Calculated properties

compound, space group, case, experiment, method, result
actinium thallium telluride AcTlTe2, R-3m, -, -, HSE, lattice parameter a 4.805 angstrom; lattice parameter c 24.44 angstrom; calculated density 7.002 g/cc; mean nearest-neighbor separation 3.391 angstrom; average distance between Ac and its 6 nearest neighbours 3.337 angstrom
intermetallic YPd2Al, P63/mmc, at 3 GPa, "YPd2Al (P63/mmc) at ambient pressure: a = 4.339, c = 9.105 Å (single crystal, single-crystal X-ray diffraction)", r²SCAN, lattice parameter a 4.318 angstrom; lattice parameter c 9.040 angstrom; calculated density 7.480 g/cc; mean nearest-neighbor separation 2.678 angstrom; shortest Y–neighbor distance in the first coordination shell 2.934 angstrom; largest Y–ligand distance in the first coordination shell 2.972 angstrom
iron aluminum silicide Fe5Al4Si, P4/mmm, -1.5% biaxial strain in the (110) plane, -, GGA-PBEsol, lattice parameter a 2.805 angstrom; lattice parameter c 13.96 angstrom; calculated density 6.281 g/cc; mean nearest-neighbor separation 2.393 angstrom; shortest Fe–neighbor distance in the first coordination shell 2.342 angstrom; largest Fe–ligand distance in the first coordination shell 2.865 angstrom
barium calcium beryllium antimonide BaCaBeSb2, Cmc21, -, -, r²SCAN, lattice parameter a 4.556 angstrom; length of lattice vector b 17.98 angstrom; lattice parameter c 7.359 angstrom; calculated density 4.737 g/cc; mean nearest-neighbor separation 2.914 angstrom; shortest Sb–neighbor distance in the first coordination shell 2.663 angstrom
YSH, P-6m2, +0.8% biaxial strain in the (11-20) plane, -, r²SCAN, lattice parameter a 3.763 angstrom; lattice parameter c 3.777 angstrom; calculated density 4.398 g/cc; mean nearest-neighbor separation 2.398 angstrom; shortest S–neighbor distance in the first coordination shell 2.868 angstrom; largest S–ligand distance in the first coordination shell 2.885 angstrom
lead hafnium oxide PbHfO3, R3m, -, -, r²SCAN, lattice parameter a 5.834 angstrom; lattice parameter c 7.239 angstrom; calculated density 10.13 g/cc; mean nearest-neighbor separation 2.111 angstrom
half-Heusler TiPtGe, F-43m, at 6 GPa, "TiPtGe (F-43m) at ambient pressure: a = 5.935 Å (powder, diffraction)", r²SCAN, lattice parameter a 5.885 angstrom; calculated density 10.29 g/cc; mean nearest-neighbor separation 2.548 angstrom; shortest Ge–neighbor distance in the first coordination shell 2.548 angstrom; largest Ge–ligand distance in the first coordination shell 2.548 angstrom; volumetric change -3.251 %
chalcopyrite ZnGeN2, -, -, -, r²SCAN, lattice parameter a 4.557 angstrom; lattice parameter c 8.755 angstrom; calculated density 6.065 g/cc; mean nearest-neighbor separation 1.908 angstrom; shortest N–neighbor distance in the first coordination shell 1.866 angstrom; largest N–ligand distance in the first coordination shell 2.037 angstrom
yttrium germanide YGe3, Cmcm, +0.8% biaxial strain in the (010) plane, -, GGA-PBEsol, lattice parameter a 4.022 angstrom; length of lattice vector b 20.60 angstrom; lattice parameter c 3.907 angstrom; calculated density 6.294 g/cc; mean nearest-neighbor separation 2.610 angstrom; shortest Y–neighbor distance in the first coordination shell 2.936 angstrom
potassium nickel selenide KNi2Se2, I4/mmm, -, "a = 3.893, c = 13.316 Å (ThCr2Si2-type tetragonal, 15 K, neutron powder diffraction)", GGA-PBEsol, lattice parameter a 3.873 angstrom; lattice parameter c 12.80 angstrom; calculated density 5.440 g/cc; mean nearest-neighbor separation 2.539 angstrom; shortest Ni–neighbor distance in the first coordination shell 2.344 angstrom; largest Ni–ligand distance in the first coordination shell 2.344 angstrom
Ga2In3N4As, R3m, -, -, r²SCAN, lattice parameter a 3.546 angstrom; lattice parameter c 44.08 angstrom; calculated density 6.381 g/cc; mean nearest-neighbor separation 2.086 angstrom
wurtzite GaP, -, +1.6% uniaxial strain along [11-20], "GaP (P63mc): a = 3.842, c = 6.335 Å (nanostructure, synchrotron X-ray diffraction); unstrained GaP (cubic -43m, F-43m): density 4130 kg/m³", r²SCAN, lattice parameter a 3.842 angstrom; lattice parameter c 6.322 angstrom; calculated density 4.096 g/cc; mean nearest-neighbor separation 2.358 angstrom; shortest P–neighbor distance in the first coordination shell 2.358 angstrom; largest P–ligand distance in the first coordination shell 2.370 angstrom
GdScO3, Pnma, -1% uniaxial strain along [001], "GdScO3 (orthorhombic perovskite, Pnma): a = 5.745, b = 7.931, c = 5.481 Å (Pnma setting, powder X-ray diffraction, on the paper's own axes); unstrained GdScO3 (perovskite, Pnma): density 6.638 g/cm³ (from unit-cell volume)", GGA-PBEsol, lattice parameter a 5.732 angstrom; length of lattice vector b 7.927 angstrom; lattice parameter c 5.392 angstrom; calculated density 6.783 g/cc; mean nearest-neighbor separation 2.111 angstrom; shortest Gd–neighbor distance in the first coordination shell 2.239 angstrom
TiTaAl6, P4/mmm, -, -, r²SCAN, lattice parameter a 3.826 angstrom; lattice parameter c 8.553 angstrom; calculated density 5.183 g/cc; mean nearest-neighbor separation 2.705 angstrom
iron cobalt palladium nitride FeCo2PdN, P4/mmm, -, -, r²SCAN, lattice parameter a 3.767 angstrom; lattice parameter c 3.887 angstrom; calculated density 8.853 g/cc; mean nearest-neighbor separation 2.052 angstrom
ordered Cd0.2Hg0.8S0.2Se0.8, Imm2, -, -, GGA-PBEsol, lattice parameter a 4.301 angstrom; length of lattice vector b 4.302 angstrom; lattice parameter c 30.24 angstrom; calculated density 7.495 g/cc; mean nearest-neighbor separation 2.618 angstrom